Computed values

Formula	Space group	System	Method	Mean atomic volume [Å3/atom]	lab value
Cu2HgSnSe4	I-4	-2% biaxial strain in the (001) plane	PBEsol+D3(BJ)	23.9	unstrained Cu2HgSnSe4 (I-42m): volume = 24.25 Å³/atom (diffraction)
defect chalcopyrite zinc gallium selenide	-	(001) in-plane biaxial strain of -2%	GGA-PBEsol	23.0	-
rhombohedral Mg₂CdZn₃O₆	R3, No. 146	-1.2% [0001] uniaxial strain	PET-OMat-S (machine-learned potential)	13.0	-
hexagonal ordered NaMg₀.₅Hg₀.₅	P6₃/mmc, No. 194	-	vdW-DF-cx	25.2	-